According to DFT-LDA, BST 50/50 (#225) has an average volume per atom of 11.9 Å3/atom.

According to PET-OMat-S (machine-learned potential), beta-caesium chloride has an average volume per atom of 44.4 Å3/atom. As measured, CsCl (Fm-3m) has a volume of 43.24 Å³/atom (diffraction).

At the DFT (PBEsol) level, Hf<sub>2</sub>PbSi<sub>3</sub>N<sub>8</sub> (#5) shows an average volume per atom of 11.8 Å3/atom.

At the DFT-LDA level, Be<sub>3</sub>Cu (#12) shows an average volume per atom of 8.4 Å3/atom.

According to rVV10, ordered GeSe<sub>0.75</sub>S<sub>0.25</sub> (#160) has an average volume per atom of 24.1 Å3/atom.

According to DFT (PBE), ZrSi<sub>7</sub>C<sub>8</sub> (#156) has an average volume per atom of 11.2 Å3/atom.

At the PET-OMat-S (machine-learned potential) level, In3Al2GaN6 (P31m) shows an average volume per atom of 13.5 Å3/atom.

According to MACE-MPA-0 (machine-learned potential), LaY<sub>3</sub>Ta<sub>2</sub>Nb<sub>2</sub>O<sub>16</sub> (#5) has an average volume per atom of 13.1 Å3/atom.

According to PET-OMat-S (machine-learned potential), CaF2-type cobalt disilicide has an average volume per atom of 12.8 Å3/atom. Experiment gives it a volume of 12.87 Å³/atom (diffraction).

At the rigid-ion Morse (force field) level, ordered Ge<sub>0.5</sub>Si<sub>0.5</sub>O<sub>2</sub> (#31) shows an average volume per atom of 8.9 Å3/atom.

According to r2SCAN meta-GGA, InGaSe2 (I4/mcm) has an average volume per atom of 26.1 Å3/atom.

According to vdW-DF, fluorite-type strontium difluoride has an average volume per atom of 17.6 Å3/atom. When it is measured, the volume is 15.54 Å³/atom (diffraction).

According to PBE+D3(BJ), SnGeSSe<sub>3</sub> (#8) has an average volume per atom of 23.1 Å3/atom.

According to DFT (PBEsol), CaMg2 (P63/mmc) has an average volume per atom of 27.6 Å3/atom. When it is measured, the volume is 28.62 Å³/atom (diffraction).

At the r2SCAN meta-GGA level, Al<sub>3</sub>BP<sub>4</sub> (#215) shows an average volume per atom of 18.2 Å3/atom.

At the DFT (PBE) level, MoCrB<sub>2</sub> (#109) shows an average volume per atom of 9.4 Å3/atom.

According to PBE+D3, hexagonal lanthanum sesquioxide (#164) has an average volume per atom of 16.4 Å3/atom. As measured, La2O3 (Ia-3) has a volume of 18.62 Å³/atom (diffraction).

According to r²SCAN+rVV10, ZrTi3O8 (Cmmm) has an average volume per atom of 10.9 Å3/atom.

According to MACE-MPA-0 (machine-learned potential), Nb<sub>2</sub>CN (#123) has an average volume per atom of 11.1 Å3/atom.

According to MACE-MPA-0 (machine-learned potential), Pt<sub>2</sub>NiTe<sub>3</sub> (#12) has an average volume per atom of 23.0 Å3/atom.

According to SevenNet-l3i5 (machine-learned potential), strontium aluminum niobate (#123) has an average volume per atom of 12.5 Å3/atom.

At the GFN1-xTB (tight binding) level, Al<sub>2</sub>Ga<sub>4</sub>P<sub>3</sub>As<sub>3</sub> (#8) shows an average volume per atom of 22.5 Å3/atom.

At the DFT (PBEsol) level, CaHfIrZn (F-43m) shows an average volume per atom of 18.3 Å3/atom.

At the DFT (PBEsol) level, rutile VO2 (P42/mnm) shows an average volume per atom of 9.6 Å3/atom. In the lab, VO2 (P42/mnm) shows a volume of 9.77 Å³/atom (diffraction).